Calculated properties

| compound | space group | system | theory | cell parameter a [Å] | unit-cell edge length b [Å] | c lattice constant [Å] | density ρ [g/cm3] | avg. NN distance rNN [Å] | shortest Cd–X distance (X in the first shell) [Å] | measured |
|---|---|---|---|---|---|---|---|---|---|---|
| CdP2 | Pna21 | biaxial ε∥ = -1%, (100) plane | HSE06 | 10.02 | 5.384 | 5.148 | 4.169 | 2.292 | 2.557 | CdP2 (Pna21): a = 9.9, b = 5.408, c = 5.171 Å (diffraction, on the paper's own axes); unstrained CdP2 (α, Pna21): density 4.19 g/cm³ (single crystal, directly measured density) |